Calculated properties

C11H6O3 in C2/c was studied in r2SCAN+rVV10, where its average volume per atom equals 9.9 Å3/atom.
Within r²SCAN, Mo2GaC in C2/m is found to have an average volume per atom of 13.3 Å3/atom.
ScMgGaAl in Pmmm was studied in r²SCAN, where its average volume per atom equals 18.2 Å3/atom.
Within r²SCAN, K5TeO6 in C2/m is found to have an average volume per atom of 17.4 Å3/atom.
D019 TiCo3 in P63/mmc was studied in r²SCAN, where its average volume per atom equals 11.6 Å3/atom. As measured, TiCo3 (Pm-3m) has a volume of 11.38 Å³/atom (diffraction).
Pd2Zn2In in P4/mbm was studied in r²SCAN, where its average volume per atom equals 16.1 Å3/atom.
Within r²SCAN, Sr2BiRuO6 in C2/m is found to have an average volume per atom of 14.3 Å3/atom.
Y5Sc3As8 in R-3m was studied in r²SCAN, where its average volume per atom equals 23.1 Å3/atom.